First-principles data

## Ta2N (space group P-31m, no. 162)
DFT (r2SCAN) results
incompressibility: 302 GPa
experiment: Ta2N (phase not stated): bulk modulus = 360 GPa

## NaLiTaNbO6 (space group R3)
SevenNet-0 (machine-learned potential) results
incompressibility: 97 GPa

## ordered IrGe0.5Si0.5 (space group P21, no. 4)
DFT-PBE results
incompressibility: 225 GPa

## CuIr3 (space group Pm-3m)
DFT-PBEsol results
incompressibility: 322 GPa

## gray tin (Sn)
DFT (r2SCAN) results
incompressibility: 43 GPa
experiment: bulk modulus = 43 GPa (diamond cubic (alpha))

## Al2CdSO3 (space group R-3m, no. 166)
MACE-MPA-0 (machine-learned potential) results
incompressibility: 141 GPa

## Ga4InAlAs6 (space group Cm, no. 8)
SevenNet-0+D3(BJ) (machine-learned potential) results
incompressibility: 63 GPa

## Hg3Zn3Se5Te (space group P3m1)
DFT-PBEsol results
incompressibility: 53 GPa